First-principles data

With PET-OMat-S (machine-learned potential), we obtain for zinc-blende CdSe in F-43m an atomic volume of 29.9 Å³ per atom. In experiments on CdSe (P63mc), the volume is 28.05 Å³/atom (diffraction).

With r²SCAN+rVV10, we obtain for Ag an atomic volume of 17.0 Å³ per atom. In experiments on it, the volume is 17.05 Å³/atom (293 K, diffraction).

With PET-OMAD-S (machine-learned potential), we obtain for ordered Si<sub>0.5</sub>Ge<sub>0.5</sub> in R-3m, rhombohedral an atomic volume of 21.3 Å³ per atom.

With HSEsol, we obtain for Ca<sub>2</sub>ZnN<sub>2</sub> in I4/mmm, tetragonal (at 4 GPa) a calculated direct band gap of 2.008 eV. Experimentally, Ca2ZnN2 (crystalline Ca2ZnN2, I4/mmm) at ambient pressure has a smallest direct gap of 1.9 eV (powder).

Calculations on ScYAlN<sub>3</sub> in P3m1, trigonal with MACE-MPA-0 (machine-learned potential) yield a formation energy of -1.50 eV per atom.

Calculations on cubic Na<sub>2</sub>S with PBEsol yield a lattice parameter a of 6.509 Å, a crystal density of 1.879 g/cm³, a mean distance to the closest neighbouring atom of 2.819 Å, a shortest S–X distance (X in the first shell) of 2.819 Å and a maximum distance from S to its first-shell neighbors of 2.819 Å. Experimentally, it has a = 6.53 Å (fluorite, X-ray diffraction) and a density of 1.86 g/cm³ (printed as specific gravity).

With r2SCAN, we obtain for MgAgSb in F-43m (at 6 GPa) a calculated band-gap energy of 0.00 eV. Measurements on MgAgSb (I-4c2) at ambient pressure find a band gap of 0.16 eV (estimate from experiment).

With revPBE+D3(BJ), we obtain for ZnSiN<sub>2</sub> in R3m, rhombohedral (-4.5% biaxial strain in the (0001) plane) a strain energy of 57.10 meV atom⁻¹ and a mean in-plane normal stress in the tension-positive convention of -20.99 GPa.